Simulation summary

## rhombohedral PbSb2Te (R3m)
HSE06 hybrid DFT results
remark: without spin-orbit coupling
calculated bandgap: 0.23 eV

## rhombohedral Au6Ba3Sb8Th3 (R3)
HSE06 hybrid DFT results
calculated bandgap: 1.02 eV

## tetragonal C12Na4NiPd (P4/mmm)
HSE06 hybrid DFT results
calculated bandgap: 2.57 eV

## monoclinic Cu9Sc5Se12 (P2)
HSE06 hybrid DFT results
calculated bandgap: 1.02 eV

## AgBiSnSeS2 (P3m1)
HSE06 hybrid DFT results
calculated bandgap: 0.68 eV

## orthorhombic CaIrRh (Imma)
r2SCAN meta-GGA results
calculated bandgap: 0.00 eV

## AgScTe2 (C2/m)
HSE06 hybrid DFT results
calculated bandgap: 0.99 eV

## monoclinic YNbO4 (yttrium orthoniobate) (P2/c)
r2SCAN meta-GGA results
calculated bandgap: 3.88 eV
lab value: YNbO4 (C2/c): band gap = 4.1 eV (powder, absorption edge and luminescence excitation)

## triclinic Cr12Cs5Ni8O48Tl3 (P1)
r²SCAN+U results
calculated bandgap: 2.76 eV

## Cs4NaLu3Ta2O12 (P21212)
r²SCANh results
calculated bandgap: 4.61 eV

## rhombohedral Cd6I3InSb4 (R3)
G0W0 with spin-orbit coupling results
calculated bandgap: 1.15 eV

## Y3ScO6 (Ia-3)
r2SCAN meta-GGA results
calculated bandgap: 4.34 eV